First-principles data

Q: What does rev-vdW-DF2 give for 2H-tungsten disulphide in P6_3/mmc, #194 (under 3 GPa)?
A: The volume per atom is 17.1 Å³ per atom.
When WS2 (P63/mmc) at ambient pressure is measured, the volume is 17.68 Å³/atom (diffraction).